Computed values

When BaK₃ (Fm3̄m) is calculated with DFT-r2SCAN (remark: doubtful), the Fermi-surface average of v_F is 5.093 10⁵ m/s. We ran DFT-PBEsol on PbMgSeTe (P3m1) (at 3 GPa) and found that its directionally averaged hole effective mass (harmonic mean) is 0.407 mₑ. We ran MACE-MPA-0 (machine-learned potential) on RhPtO₄ (Cmmm) (-0.75% uniaxial strain along [010]) and found that its elastic strain energy is 0.525 meV per atom and its uniaxial normal stress (compression negative) is -2.075 GPa. When Pb₃HfTi₂O₉ (Cmmm) is calculated with DFT (LDA), the conduction-band effective mass is 0.68 mₑ. We ran DFT-PBE on TaMoIr₃Co₃ (Pm) and found that its mean Ta-site bond distance (CN = 12) is 2.687 Å. We ran RPBE on HfZrO4 (P-4m2) and found that its calculated direct band gap is 4.399 eV. When TiSi2O6 (C2) (-1.5% biaxial strain in the (001) plane) is calculated with MACE-MPA-0+D3(BJ) (machine-learned potential), the elastic strain energy is 1.397 meV per atom and the ⟨σ_∥⟩ (tension positive) is -1.016 GPa. We ran HSE06@PBE on In2GaAlO6 (P-6m2) (at 9 GPa) and found that its calculated VBM–CBM gap is 3.54 eV. When LiAlS2 (P3m1) is calculated with MACE-MPA-0 (machine-learned potential), the bulk modulus K is 43 GPa. When Pd₆AlBBi (P6̄) is calculated with DFT-r2SCAN, the formation enthalpy is -0.39 eV/atom. When GeZr3O8 (R-3m) is calculated with SevenNet-0 (machine-learned potential), the G_VRH is 79.81 GPa, the VRH Young's modulus is 212.5 GPa, the elastic modulus C11 is 311.7 GPa, the elastic modulus C12 is 150.3 GPa, the elastic modulus C13 is 172.4 GPa and the elastic modulus C33 is 279.6 GPa. When LiHP₂O₆ (R32) is calculated with PBE+D3(BJ), the formation enthalpy is -1.56 eV/atom. When GeBiSb3Te7 (P3m1) is calculated with DFT-HSE06 (remark: doubtful: the step to a band edge, which was taken from another method's bands, may not hold here), the calculated direct band gap is 0.386 eV. We ran DFT-PBE on Pb₂NbSnO₆ (P4/mmm) and found that its formation enthalpy is -1.68 eV/atom. We ran DFT-PBEsol on SrPbZr₂O₆ (Pmm2) (+0.8% biaxial strain in the (010) plane) (remark: doubtful) and found that its conduction-band effective mass is 1.29 mₑ. We ran DFT-HSE06 on MgCuO₃ (R3̄) and found that its total magnetic moment per atom is 0.20 μB per atom. When hcp nickel (+3% biaxial strain in the (0001) plane, other dimensions held) is calculated with revPBE (remark: without LO-TO splitting), the highest optical phonon frequency at Γ is 265 1/cm. We ran r2SCAN+D3(BJ) on AgInCl₄ (C2/m) and found that its calculated direct band gap is 2.294 eV. When ScCu₃In₂O₆ (C2/m) (+1% uniaxial strain along [010]) is calculated with DFT-PBEsol (remark: doubtful), the directionally averaged hole effective mass (harmonic mean) is 3.216 mₑ. We ran DFT (LDA) on Si₄C₃Ge (P6₃mc) and found that its formation enthalpy is 0.07 eV/atom. When rutile SnO2 (P42/mnm) is calculated with DFT-PBEsol, the G_VRH is 87.75 GPa, the VRH Young's modulus is 228.2 GPa, the elastic modulus C11 is 228.8 GPa, the elastic modulus C12 is 161.3 GPa, the elastic modulus C13 is 142.9 GPa and the elastic modulus C33 is 402.8 GPa. Experiment gives it a shear modulus of 101.7 GPa, a Young's modulus of 236 GPa (298 K), a C11 of 261.7 GPa (cassiterite (rutile structure), 298 K), a C12 of 177.2 GPa (single crystal), a C13 of 155.5 GPa (cassiterite (rutile structure), 298 K) and a C33 of 449.6 GPa (single crystal). When InAlO₃ (R32) is calculated with MACE-MPA-0 (machine-learned potential) (remark: without LO-TO splitting), the highest optical phonon frequency at Γ is 655 1/cm. We ran DFT-PBE on AgCuAl₂ (P6̄m2) and found that its volume is 15.4 Å³/atom. When ordered Sr₀.₅Ba₀.₅TiO₃ (Fm3̄m) is calculated with MACE-MPA-0 (machine-learned potential), the formation enthalpy is -3.25 eV/atom. When Al (Im-3m) is calculated with DFT (LDA), the electronic density of states near the Fermi level (within about 0.2 eV) is 0.418 states/eV per atom and the Fermi-surface average of v_F is 16.51 10⁵ m/s. We ran DFT (LDA) on TaTiC₂ (P4/mmm) (+1.6% uniaxial strain along [100]) and found that its electronic density of states near the Fermi level (within about 0.2 eV) is 0.300 states/eV per atom and its Fermi-surface average of v_F is 6.873 10⁵ m/s. When rubidium lead iodide (Pm3̄m) (at 2 GPa) is calculated with PET-OMat-S (machine-learned potential), the volume is 46.7 Å³/atom. When ordered Mg₀.₂₅Cd₀.₇₅S₀.₅Te₀.₅ (P3m1) is calculated with DFT-PBE, the lowest zone-centre optic mode frequency (negative when imaginary) is 24.81 1/cm. When ZrAl3-type Pd₃In (I4/mmm) (started as I4/mmm (form 1)) is calculated with DFT-PBEsol, the elastic modulus C44 is 90.97 GPa, the Poisson's ratio ν_H in the Hill approximation is 0.352, the aggregate compressional wave velocity V_P is 4.647 km s⁻¹, the transverse acoustic velocity v_T in polycrystalline form is 2.219 km s⁻¹ and the Debye temperature derived from elastic moduli is 297.1 K. When NbSi₃C₂Ge₂ (P3m1) is calculated with DFT-PBE, the volume is 14.5 Å³/atom. We ran PBE+D3(BJ) on HfSSe (P2/m) (+3% biaxial strain in the (100) plane, other dimensions held) (remark: without LO-TO splitting) and found that its highest optical phonon frequency at Γ is 298 1/cm. When Ta₅HfC₃Si₃ (Cm) (-3% biaxial strain in the (001) plane) is calculated with DFT-PBEsol, the electronic density of states near the Fermi level (within about 0.4 eV) is 0.388 states/eV per atom, the elastic strain energy is 29.98 meV per atom and the ⟨σ_∥⟩ (tension positive) is -11.62 GPa.